Calculated properties

Calculations on MnVO3-II with r²SCAN yield a magnetic moment at the Mn site of 4.01 μ_B and a magnetic moment at the V site of 1.01 μ_B.
Calculations on the (101) surface of Er(SeO3)Cl [Pnma] (ending in O (out of SeO) over Se (out of SeO) and Cl, from the bulk band edges) with HSE06 (remark: 4f levels left out) yield an EA of 2.61 eV.
With r²SCAN with HSE06 band edges, we obtain for vanadium at the copper position in CuGePS [R3m] (growth conditions giving the lowest defect formation energy) (remark: further charges may be stable) a formation energy at the VBM for charge state +2 of 1.12 eV and a formation energy at the VBM for charge state +1 of 1.37 eV.
Calculations on the LaRhAs(001) surface [I41md] (outermost layer Rh, subsurface As) with r²SCAN yield a work function of 4.73 eV.
Calculations on the (110) surface of CaF2 [Fm-3m] (ending in CaF2 over CaF2) with r²SCAN yield a γ_surf of 0.74 J/m^2. As measured, CaF2 (fluorite, Fm-3m) has a surface energy of 0.45 J/m² (controlled cleavage).
Calculations on interstitial H in chalcopyrite CdSnAs2 [I-42d] (in the growth that favours it most) with r²SCAN+rVV10 with HSE06 band edges yield a formation energy (E_F = E_g/2) of 1.18 eV.
Calculations on the RbO3(10-1) surface [P21/c] (outermost layer O, subsurface Rb) with r²SCAN yield an out-of-plane displacement of outer oxygen atoms (positive away from the slab centre) of -0.03 Å.
With HSE06, we obtain for a vacancy on the oxygen sublattice complexed with a vacancy on the silicon sublattice in sinoite (Si2N2O) (remark: v_O–v_Si(-3) may not be converged) an ε(2-/3-) − E_v of 4.20 eV and an E_c − ε(2-/3-) of 2.41 eV.
With r²SCAN+rVV10 with HSE06 band edges, we obtain for aluminum at the magnesium position in MgCdTe2 [R3m] (growth conditions giving the lowest defect formation energy) a formation energy (E_F = E_g/2) of 0.05 eV.
With r²SCAN, we obtain for the (010) surface of KYb(BH4)4 [C2/c] (ending in 2 H over 2 H, half a plane of H, 2 B and 2 H, from the bulk band edges) an EA of 7.52 eV.
Calculations on the Bi6MgO8(SO4)2(001) surface [C2] (outermost layer a half-occupied layer of O, subsurface O, from the bulk band edges) with r²SCAN yield an EA of 3.50 eV.
Calculations on the (101) surface of AgCuGa2Se4 [I-4] (ending in Ag over Se and Cu and, on the other side, ending in Se over Ga) with r²SCAN yield an average surface energy of 0.41 J/m^2 and a directionally averaged mean tensile surface stress f of 0.0 N/m.
With r²SCAN, we obtain for the La9Al3O2(0001) surface [P-3m1] (outermost layer La3Al, subsurface O) an isotropic surface stress f (tensile positive) of 1.2 N/m.
With r²SCAN, we obtain for Sc4GeTe3 [Cmmm] a N(E_F) with SOC of 0.49 per eV per atom.
Calculations on fluorine at the selenium position in Cu3Ga3SiSe8 [P-4] (Wyckoff position 4h (0.25, 0.25, 0.39)) with r²SCAN with HSE06 band edges yield an ε(+/0) − E_v of 1.25 eV, an E_c − ε(+/0) of 0.74 eV, an ε(0/-) − E_v of 1.69 eV and an E_c − ε(0/-) of 0.29 eV.
With r²SCAN+rVV10 with HSE06 band edges, we obtain for promethium at the yttrium position in YGaS3 [Ama2] (growth conditions giving the lowest defect formation energy) a formation energy at the VBM for charge state +2 of 0.37 eV, a formation energy at the VBM for charge state +1 of 0.15 eV and a formation energy at the VBM for charge state 0 of 0.30 eV.
With r²SCAN, we obtain for the CeNi4Si(110) surface [Cmmm] (outermost layer Ni, subsurface NiSi) a work function of 4.70 eV.
Calculations on aluminum at the silicon position in Ca5Si2N6 [C2/m] (Wyckoff position 4i (0.33, 0, 0.43)) with r²SCAN with HSE06 band edges (remark: further charges may be stable) yield an ε(0/-) − E_v of 0.55 eV and an E_c − ε(0/-) of 3.17 eV.
Calculations on the α-Ga4GeO8(001) surface (outermost layer O, subsurface Ga) with r²SCAN yield an out-of-plane displacement of outer oxygen atoms (positive away from the slab centre) of -0.05 Å.
With r²SCAN+rVV10, we obtain for Na2PtBr6 [R-3] a convex hull distance ΔE_hull of 6 meV/atom, an E_coh of 2.92 eV per atom, a density ρ of 4.84 g cm⁻³ and a formation energy per atom including spin-orbit coupling of -1.001 eV per atom. Experimentally, Na2PtBr6 (phase not stated) has a formation enthalpy of -221.8 kcal/mol (298 K).
With r²SCAN+rVV10 with HSE06 band edges, we obtain for Se on Te's site in SbAsTeSe2 [R3m] (in the growth that favours it most) a formation energy (E_F = E_g/2) of 0.24 eV.
With DD-RSH-CAM, we obtain for bromine at the arsenic position in zinc-blende GaAs [F-43m] (remark: further charges may be stable) an ε(2+/+) − E_v of 1.42 eV and an E_c − ε(2+/+) of 0.11 eV.
With r²SCAN, we obtain for the La11Y5O24(011) surface [C2] (outermost layer 3 O, subsurface 3 O and O, from the bulk band edges) an EA of 1.75 eV.
Calculations on PbO [P63mc] with r²SCAN+rVV10 yield a calculated direct gap E_g,dir with spin-orbit coupling included of 2.20 eV. In experiments on PbO (P4/nmm), the smallest direct gap is 2.84 eV (300 K, optical absorption).
Calculations on the (001) surface of Gd3NbO7 [Cmcm] (ending in Gd2O3 over 2 O, from the bulk band edges) with HSE06 yield an E_vac − E_VBM of 5.14 eV.
Calculations on the (100) surface of Ni2Mn3O8 [C2/m] (ending in Ni over 4 O) with r²SCAN+U yield a γ_surf of 0.71 J/m^2.
Calculations on Al on Hf's site next to Si on Hf's site in monoclinic HfO2 [P21/c] with HSE06 yield a binding energy (Fermi level in the middle of the gap, isolated defects minus complex) of 0.85 eV and a binding energy (neutral defects, isolated defects minus complex) of 1.00 eV.
With HSE06, we obtain for carbon at the silicon position complexed with oxygen in an interstitial position in beta-Si3N4 (remark: some electrons of C_Si–O_i(-6) may be the host's own; C_Si–O_i(-6) may not be converged; C_Si–O_i can rearrange into a lower defect; shallow levels aren't counted) a minimum stable charge of -6 e.
Calculations on the LaAgAs2(100) surface [Pbcm] (outermost layer LaAs, subsurface Ag) with r²SCAN yield a γ_surf of 0.85 J/m^2.
Calculations on a vacancy on the platinum sublattice in pyrite-type PtAs2 (growth conditions giving the lowest defect formation energy) with r²SCAN with HSE06 band edges (remark: further charges may be stable) yield a formation energy (E_F = E_g/2) of 3.86 eV.
With r²SCAN, we obtain for the hexagonal TaSi2(10-11) surface (outermost layer a half-occupied layer of Si, subsurface Si) a work function of 4.66 eV. In the lab, TaSi2 (P6222) shows a work function of 4.71 eV (298 K).
With r²SCAN, we obtain for the (010) surface of Sc7AsS5 [Cmcm] (ending in 2 Sc over 2 Sc and As) a work function of 3.80 eV.